DFT results

compound, space group, case, theory, remark, result, measured
Ba16Ga7InNb8O48, #225, -, r2SCAN meta-GGA, -, formation energy per atom -2.94 eV/atom, -
BO4W, #141, -, r2SCAN meta-GGA, -, calculated density 8.09 g/cc; E_compound − E_competing phases 104 meV/atom; cohesive energy per atom 6.52 eV/atom, -
LaN7Sm2Th4, #166, -, "r²SCAN, from the optical spectrum", -, "ωp,intra 4.11 eV", -
MgMoO4, #2, -, HSE06 hybrid DFT, -, V/N 10.9 Å^3/atom, "MgMoO4 (C2/m): volume = 13.23 Å³/atom (293 K, diffraction)"
B12LiMgSc2Ti2, #183, -, r2SCAN meta-GGA, -, formation energy per atom -0.69 eV/atom, -
P4PdSi3, #121, -, HSE06 hybrid DFT, -, computed band gap 0.91 eV, -
NdZn5, P6/mmm, -, r2SCAN meta-GGA, -, formation energy per atom -0.35 eV/atom, -
Be2ClF7, Cc, -, HSE06 hybrid DFT, -, computed minimum direct band gap 5.84 eV, -
Pb2Ga4SiO10, Fdd2, -, r2SCAN meta-GGA, -, incompressibility 24 GPa, -
Pb4Ti3VO12, I4mm, -, r2SCAN meta-GGA, -, calculated density 7.56 g/cc; E_compound − E_competing phases 7 meV/atom; cohesive energy per atom 5.65 eV/atom, -
FeGaIrTi, #216, -, r2SCAN meta-GGA, -, V/N 13.3 Å^3/atom, -
Cu5Si3, #193, -, r2SCAN meta-GGA, -, calculated density 6.55 g/cc; E_compound − E_competing phases 257 meV/atom; cohesive energy per atom 3.99 eV/atom; electronic DOS g(EF) 0.33 per eV per atom, -
AuSbTe(010) surface, #2, -, r²SCAN+rVV10, -, surface energy σ 0.29 J m-2, -
Ag6PbSnGe6Si2P12, Cm, -, r2SCAN meta-GGA, -, calculated density 5.38 g/cc; E_compound − E_competing phases -1 meV/atom; cohesive energy per atom 3.54 eV/atom, -
Ag3Cr7O12, #193, carriers: holes, "HSE06 with spin-orbit coupling where it matters, averaged at 300 K, over all directions", without spin-orbit coupling, ⟨mh*⟩ (HSE06) 8.80 m_e, -
BaCl2F2Zn, #36, -, r2SCAN meta-GGA, -, formation energy per atom -2.72 eV/atom, -